First-principles data

crystal & space group & theory & remark & calculated E$_{gap}$ [eV] & lab value \\
\hline
tetragonal intermetallic Ti$_2$Ni$_9$In & P4/mmm & r2SCAN & - & 0.00 & - \\
triclinic C$_{24}$H$_{30}$Dy$_2$O$_{18}$P$_6$ & P$\bar{1}$ & HSE06 & 4f levels left out & 4.92 & - \\
Ca3BiRu4O14 & R-3m & HSE06 & - & 0.77 & - \\
Sc6Ir7Ga16 & Fm-3m & r2SCAN & - & 0.00 & - \\
cubic intermetallic UPb$_3$ & Pm$\bar{3}$m & r2SCAN & - & 0.00 & band gap = 0 eV (a metal, no gap) \\
Cs3RbAu2P2 & Pm & HSE06 & - & 1.28 & - \\
monoclinic barium strontium lanthanum selenide BaSrLa$_2$Se$_4$ & P2/m & HSE06 & - & 0.00 & - \\
trigonal yttrium gallium zirconium oxide Y$_3$Ga$_5$ZrO$_{14}$ & P321 & HSE06 & - & 5.53 & - \\